{"compound": "orthorhombic Ba2SiO4", "method": "r2SCAN meta-GGA", "volumetric mass density [g/cm³]": 5.44, "formation energy ΔE_cp relative to the most competing phases [meV per atom]": -76, "energy of cohesion [eV/atom]": 6.14, "observed": "density = 5.48 g/cm³ (Eu2+-activated phosphor)"}
{"compound": "HoPt", "space_group": "Cmcm", "system": "(111) facet", "method": "r2SCAN meta-GGA", "E_vac − E_F [eV]": 3.48}
{"compound": "monoclinic perovskite BiScO3", "method": "r2SCAN meta-GGA", "average volume per atom [Å3/atom]": 13.8, "observed": "BiScO3 (C2): volume = 13.73 Å³/atom (diffraction)"}
{"compound": "Na2MgZr(PO4)2(SO4)", "space_group": "Cc", "method": "r2SCAN+rVV10", "shear modulus G [GPa]": 45, "Young's modulus [GPa]": 114}
{"compound": "MoCr3", "space_group": "Cmcm", "system": "(310) facet", "method": "r2SCAN meta-GGA", "surface energy σ [J/m2]": 2.86}
{"compound": "BiMg2O4", "space_group": "C2/m", "method": "HSE06 hybrid DFT", "HSE06 maximum zone-center phonon frequency without the non-analytical term correction [cm⁻¹]": 600, "HSE06 integrated intensity of the strongest infrared band [km/mol per formula unit]": 1136, "total IR intensity per unit volume (HSE06) [km/mol per Å³]": 54.74, "relative contribution of the most intense peak to the total infrared intensity at the HSE06 level [%]": 23, "wavenumber of the most intense infrared band calculated with HSE06 [cm⁻¹]": 228}
{"compound": "LaAsO4", "space_group": "I4_1/amd", "method": "r2SCAN+rVV10", "average volume per atom [Å3/atom]": 14.8}
{"compound": "SrLa4ON4", "space_group": "I4/m", "method": "HSE06 hybrid DFT", "calculated E_g^dir [eV]": 1.37, "volumetric mass density [g/cm³]": 6.49, "formation energy ΔE_cp relative to the most competing phases [meV per atom]": 24}
{"compound": "Sr5Ti5O13", "space_group": "P4/m", "system": "double counting: following, bands: r2scan, kelvin: 600", "method": "r2SCAN+DMFT at 600 K", "resistivity change with the assumed scattering rate scaled by 0.1 [%]": 59}
{"compound": "Pd5AgAs", "space_group": "P4/mmm", "method": "r2SCAN meta-GGA", "formation enthalpy [eV/atom]": -0.25}
{"compound": "tetradymite-type Hf2PTe2", "method": "r2SCAN meta-GGA", "total magnetic moment per atom [μB/atom]": 0.00}
{"compound": "SrSCl", "space_group": "Immm", "method": "r2SCAN+U", "average volume per atom [Å3/atom]": 27.7}
{"compound": "Gd6MnPo2", "space_group": "P-62m", "method": "r2SCAN meta-GGA", "average volume per atom [Å3/atom]": 30.0}
{"compound": "Cu2SiS3", "space_group": "Cmc21", "system": "(310) surface", "method": "r2SCAN+rVV10", "surface energy σ [J/m2]": 0.58}
{"compound": "Fe7Ti3O15", "space_group": "Cc", "method": "r2SCAN+U", "maximum magnetic moment on an individual atom [μB]": 3.93, "J_s [T]": 0.00, "energetic preference for ferromagnetism over the lowest-lying alternative ordering [meV per magnetic atom]": -77}
{"compound": "Mg2Ir6B", "space_group": "Fm-3m", "method": "r2SCAN meta-GGA", "average interband ε_2 from 800 to 2500 nm": 56.8, "average C_abs/V of a small sphere in water (λ = 700–1350 nm) [μm² per μm³]": 4.2, "average C_abs/V of a small sphere in water (λ = 400–700 nm) [μm² per μm³]": 16.1}
{"compound": "B2 OsSi", "method": "r2SCAN, from the Fermi surface", "average Drude plasma frequency [eV]": 6.18}
{"compound": "Li2HgGeO4", "space_group": "I-42m", "method": "phonons at Γ and the response to a field (r2SCAN+rVV10)", "ε_s (AMSET input)": 11.1, "effective PO phonon energy ħω_PO [meV]": 41}
{"compound": "MgGaF5", "space_group": "C222_1", "system": "temperature: 300", "method": "Boltzmann equation in the hybrid HSE06", "average lattice thermal conductivity at room temperature from the Boltzmann transport equation (HSE06) [W/(m K)]": 5.28, "min. principal κ_L (300 K, BTE, HSE06) [W/(m K)]": 4.81, "ratio of κ_L along the most conductive direction to that along the least conductive at room temperature (Boltzmann transport, HSE06)": 1.26, "HSE06-BTE average phonon linewidth normalized by frequency at room temperature [%]": 2.28, "κ_C/(κ_P + κ_C) at room temperature (phonon BTE, HSE06) [%]": 9.60}
{"compound": "Zn2SiS4", "space_group": "I-42m", "method": "r2SCANh", "high-frequency dielectric constant": 4.92, "lowest optical phonon frequency at Γ [cm⁻¹]": 103, "top of the phonon spectrum at Γ with the LO–TO correction applied [cm⁻¹]": 567}
{"compound": "BiPtTe", "space_group": "Pmn2_1", "method": "r2SCAN+rVV10", "average volume per atom [Å3/atom]": 26.1}
{"compound": "Sr3SbN", "space_group": "P6_3/mmc", "system": "wavelength: 980, thickness: 1500, diameter: 30, bias: 3, gap: HSE06, bands: semilocal", "method": "a photodiode's simulation (drift-diffusion, with HSE06's gap and AMSET on r2SCAN's bands)", "quantum efficiency η at λ = 980 nm [%]": 0.00, "bandwidth-efficiency product [GHz]": 0.00}
{"compound": "tetragonal SrTiO3", "space_group": "I4/mcm", "method": "r2SCAN+U", "average volume per atom [Å3/atom]": 11.9, "observed": "volume = 11.84 Å³/atom (diffraction)"}
{"compound": "Cu2HgSiTe3S", "space_group": "Cm", "method": "HSE06 hybrid DFT", "electron Fermi-surface complexity factor calculated with the HSE06 hybrid functional": 0.9, "HSE06 electron effective mass along the lightest direction [mₑ]": 0.16, "HSE06 electron effective mass along the heaviest direction [mₑ]": 0.31, "min[E_CB2(k) − E_CB1(k)] for k near the CBM (HSE06) [eV]": 1.29, "assured electron Fermi-surface complexity factor N_v*K* at the HSE06 level": 0.9, "assured DOS mass m_d* for electrons from HSE06 [mₑ]": 0.20}